Computed values

Crystal, Space group, System, measured, Functional, Remark, Result
WGe₂, I4/mmm, ε_biax = +1% in the (100) plane, -, r²SCAN, -, "near-Fermi-level density of states (DOS, window half-width ≈ 0.2 eV) 0.228 states/eV per atom; average Fermi velocity 4.706 10⁵ m/s; elastic strain energy 3.637 meV/atom; direction-averaged in-plane stress σip (positive for tension) 3.819 GPa"
ZnSbAsO, P4/nmm, under 6 GPa pressure, -, PBEsol, -, atomic volume 15.6 Å^3/atom
IrRhCu6, P-6m2, at 12 GPa, -, PBEsol, -, "near-Fermi-level density of states (DOS, window half-width ≈ 0.2 eV) 0.858 states/eV per atom"
cubic TiBaO₃, -, -0.5% axial strain in the [110] direction, unstrained TiBaO3 (Pm-3m): volume = 12.89 Å³/atom (diffraction), PBEsol, -, atomic volume 12.6 Å^3/atom
ScAlN2, R-3m, -, -, PET-MAD-S 1.6 (machine-learned potential), -, c44 159.4 GPa; VRH Poisson's ratio 0.189; vL (polycrystal) 10.27 km/s; transverse elastic wave velocity in the polycrystal 6.359 km/s; elastic-constant Debye temperature TD 977.3 K
Si₅C₄Ge, Cm, -0.5% axial strain in the [100] direction, -, PBEsol, -, atomic volume 11.9 Å^3/atom
RuCuZn4, P6/mmm, -, -, SevenNet-0 (machine-learned potential), without LO-TO splitting, top zone-centre optical mode 220 cm-1
GaBiO4, P3121, -, -, PBEsol, doubtful: it includes the strain energy of another functional's geometry, ΔEf -0.93 eV per atom
Ga₂NBr, P6̄m2, -, -, rVV10, -, hole conductivity effective mass (directional harmonic mean) 1.489 m₀
Pb₂C, Imma, -, -, LDA, -, atomic volume 22.7 Å^3/atom
Ni₇Fe₃Mn₂, Fmmm, -, -, PET-OMat-S (machine-learned potential), -, ΔEf -0.05 eV per atom
CuAlO2, R-3m, -, volume = 10.04 Å³/atom (diffraction), PBEsol, -, atomic volume 9.2 Å^3/atom
MoWN₂, P3̄m1, -, -, PET-OMat-S (machine-learned potential), -, atomic volume 10.1 Å^3/atom
PtPdNi2, I-4m2, -, -, LDA, -, net spin moment 0.51 μB per atom
MoWO₄, P6̄m2, "(0001)-plane biaxial strain: -3%, cell clamped out of plane", -, MS2, -, calculated VBM–CBM gap 1.07 eV
Y₂O₃, P4̄2₁c, ε_biax = +1.6% in the (110) plane, unstrained Y2O3 (Ia-3): volume = 14.87 Å³/atom (diffraction), CHGNet 0.3.0 (machine-learned potential), -, atomic volume 18.9 Å^3/atom